Computed values

Ba$_2$Nb$_2$O$_7$ [C2/m, #12], +1.5% uniaxial strain along [010]
functional: r2SCAN meta-GGA
static dielectric constant ε$_0$: 8.0

ordered In$_{1.5}$Al$_{0.5}$NSb [Cm, #8]
functional: PET-OMAD-S (machine-learned potential)
Hill-averaged shear modulus G$_H$: 24.09 GPa
polycrystalline Young's modulus (Hill): 64.06 GPa
maximum phonon frequency at Γ (simulation cell): 676.8 cm^-1
Hill-averaged Poisson ratio: 0.330
polycrystalline longitudinal elastic wave velocity v$_l$: 3.915 km/s
transverse sound velocity v$_t$ of the polycrystalline aggregate: 1.974 km/s

IrPt3 [I4/mmm]
functional: r2SCAN meta-GGA
enthalpy of formation: 0.07 eV/atom

KAuTe$_2$ [P4/mbm, #127]
functional: DFT-LDA
remark: doubtful: it includes the strain energy of another functional's geometry
enthalpy of formation: -0.46 eV/atom

In4SOTe4 [Imm2]
functional: r2SCAN meta-GGA
remark: doubtful
m$_h$* (harmonic average over directions): 0.280 m_0

A15 W, +1.5% biaxial strain in the (001) plane, other dimensions held
functional: r2SCAN meta-GGA
remark: without LO-TO splitting
highest Γ-point phonon frequency: 240 cm^-1

chalcopyrite CdSnAs$_2$ [I$\bar{4}$2d, #122], -1% biaxial strain in the (100) plane
functional: r2SCAN meta-GGA
softest optical mode frequency at q = 0 (negative if unstable): 42.93 cm^-1

NiAuAgIn$_2$ [P3m1, #156]
functional: DFT-LDA
volume per atom: 18.1 Å³/atom

VP$_4$ [C2/c, #15], -2.4% biaxial strain in the (100) plane, other dimensions held
functional: r2SCAN meta-GGA
softest optical mode frequency at q = 0 (negative if unstable): 164.1 cm^-1

CsRbCa2Bi2 [P4mm]
functional: v2-sregTM
remark: doubtful
m$_h$* (harmonic average over directions): 2.315 m_0

H4PbNCl3 [R3], at 12 GPa
functional: r2SCAN meta-GGA
density: 4.337 g/cm³
mean distance to the closest neighbouring atom: 1.628 Å
distance from nitrogen to the closest atom in its first coordination shell: 1.029 Å
largest N–ligand distance in the first coordination shell: 1.030 Å
volume change: -27.92 %

BeCd$_4$Se$_3$Te$_2$ [Imm2, #44], on the lattice of BeZn4Se3Te2
functional: r2SCAN meta-GGA
remark: without LO-TO splitting
highest Γ-point phonon frequency: 519 cm^-1

LuTaSe$_4$ [C2/c, #15]
functional: PET-OMat-S (machine-learned potential)
Debye characteristic temperature from elastic data: 210.8 K

Hf2N2Se [P-3m1]
functional: DFT (PBEsol)
enthalpy of formation: -1.72 eV/atom

Sc$_2$Te$_2$O$_6$ClF [Pm, #6]
functional: r2SCAN meta-GGA
m$_h$* (harmonic average over directions): 3.195 m_0

Rb$_2$TlPO$_4$ [Imm2, #44]
functional: DFT (PBEsol)
computed energy band gap: 3.69 eV

ZnAsS3 [C2/m]
functional: r²SCAN+D3(BJ)
m$_h$* (harmonic average over directions): 0.678 m_0

MgLa2HfO6 [C2/m]
functional: DFT (PBEsol)
Hill-averaged shear modulus G$_H$: 73.50 GPa
polycrystalline Young's modulus (Hill): 188.5 GPa
Hill-averaged Poisson ratio: 0.282
polycrystalline longitudinal elastic wave velocity v$_l$: 5.723 km/s
transverse sound velocity v$_t$ of the polycrystalline aggregate: 3.151 km/s

Y$_2$AuGe [Amm2, #38]
functional: DFT (PBEsol)
volume per atom: 23.0 Å³/atom

Fr$_2$KBiH$_2$F$_4$ [I4/mmm, #139]
functional: r2SCAN meta-GGA
softest optical mode frequency at q = 0 (negative if unstable): -30.44 cm^-1
ε$_∞$ (isotropic average): 2.885
n$_∞$ (orientational average): 1.698
double refraction (n$_e$ − n$_o$): 0.187

BaPdCuAl [R3m, #160]
functional: rMS-RPBEl
enthalpy of formation: -0.41 eV/atom

CsNaO$_2$Cl [Cm, #8]
functional: r2SCAN meta-GGA
softest optical mode frequency at q = 0 (negative if unstable): 58.57 cm^-1

HgInSe [P$\bar{6}$m2, #187]
functional: MACE-MPA-0 (machine-learned potential)
softest optical mode frequency at q = 0 (negative if unstable): 11.58 cm^-1

Hf$_4$PbGe [I422, #97]
functional: optB88-vdW
enthalpy of formation: -0.21 eV/atom

BeZn$_4$S$_3$Te$_2$ [R3m, #160], -1% biaxial strain in the (10-10) plane
functional: HSE06 hybrid DFT
computed energy band gap: 1.38 eV

CdAsSe$_3$ [R$\bar{3}$, #148]
functional: r²SCAN+D3(BJ)
electron effective mass: 0.20 m_0

Cs2AgSb [Cmcm]
functional: Hartree-Fock
volume per atom: 51.1 Å³/atom

Nb$_2$MoO$_8$ [P1, #1], +1.6% biaxial strain in the (001) plane
functional: DFT-LDA
volume per atom: 13.9 Å³/atom

gamma-Ni$_2$SiO$_4$, +1.5% biaxial strain in the (111) plane
functional: r2SCAN meta-GGA
max. atomic spin moment m$_s$: 1.685 μB
strain energy E$_s$: 4.925 meV atom⁻¹
avg. in-plane stress (+ = tension): 5.581 GPa
experimental value: Ni2SiO4 (Pnma): ordered moment = 2.08 μB (for Ni, the larger of two sites' moments, at 2 K, by neutron diffraction, on a powder)

w-BAs, -0.5% biaxial strain in the (10-10) plane
functional: PET-OMat-S (machine-learned potential)
average lattice thermal conductivity at room temperature: 848.4 W/(m K)
lattice thermal conductivity perpendicular to the c axis at room temperature: 906.2 W/(m K)
lattice thermal conductivity in the c direction at room temperature: 732.6 W/(m K)
average κ$_L$ at room temperature (isotopically pure): 953.6 W/(m K)
experimental value: unstrained BAs (F-43m): thermal conductivity = 1320 W/(m K) (295 K); unstrained BAs (zincblende, F-43m): thermal conductivity = 11.4 W/(cm K), thermal conductivity = 1300 W/(m K) (single crystal, 298 K, nearly defect-free)

LaCu$_2$SiAs [I4mm, #107]
functional: DFT-LDA
electronic density of states near the Fermi level (within about 0.2 eV): 0.333 states/eV per atom

ordered AlP$_{0.75}$Sb$_{0.25}$ [Amm2, #38], -1.2% uniaxial strain along [100]
functional: r2SCAN meta-GGA
computed lowest direct bandgap: 0.704 eV